First-principles data

We ran PBEsol on Pb2FeSe2Te (space group P3m1) and found that its computed band gap is 0.00 eV.

When B2 FeCo (space group Pm-3m) is calculated with EAM (force field), the volume is 11.4 Å³ per atom. As measured, it has a volume of 11.66 Å³/atom (diffraction).

When Ca3 H3 P1 (space group Pm-3m) (lattice parameters set to Ca3PF3 values) is calculated with PBE, the hole mass (harmonic mean over directions) is 1.228 m_e.

When lead(II) telluride (space group P63/mmc) (ε_biax = -3% in the (0001) plane) is calculated with PBE, the computed band gap is 0.00 eV. Experiment gives unstrained PbTe (phase not stated) a band gap of 0.3 eV (298 K, from conductivity slope or optical absorption edge, not stated which).

We ran PBEsol on Ba3 Bi3 Sr2 (space group P-4m2) (remark: doubtful: it includes the strain energy of another functional's geometry) and found that its formation energy is -0.67 eV per atom.

We ran PBE0 on vanadia (space group C2/m) (lattice parameters set to Ta2O5 values) and found that its computed smallest direct gap is 2.675 eV. When unstrained V2O5 (Pmmn) is measured, the smallest direct gap is 2.3 eV (powder, diffuse reflectance).

When Ga1 In2 N3 (space group I4/mmm) (lattice parameters set to Sc2GaN3 values) is calculated with PBEsol0, the computed smallest direct gap is 3.672 eV.

When C8 Co5 (space group F-43m) is calculated with PBEsol, the net magnetic moment is 0.08 μB per atom.

When Hf1 O4 Zr1 (space group Cmmm) is calculated with GLLB-SC, the computed smallest direct gap is 6.593 eV.

When N5 Ti3 Zr2 (space group I4/mmm) is calculated with PBEsol, the formation energy is -1.89 eV per atom.

We ran r2SCAN on B2 F1 O4 V1 (space group P32) and found that its net magnetic moment is 0.25 μB per atom.

We ran HSE06@PBE on cesium lead tribromide (space group I4/mcm) and found that its computed band gap is 2.51 eV.